3R-silver indium oxide, -3.6% biaxial strain in the (10-10) plane by GGA-PBEsol (remark: without LO-TO splitting) -> highest-frequency Γ mode without LO–TO splitting 657 cm-1; vs experiment: unstrained AgInO2 (3-layer polytype, R-3m): highest zone-centre phonon 614 cm⁻¹ (powder, Raman)
NbTiSr2Se6 (space group P-3m1, trigonal) by GGA-PBE (remark: without LO-TO splitting) -> highest-frequency Γ mode without LO–TO splitting 295 cm-1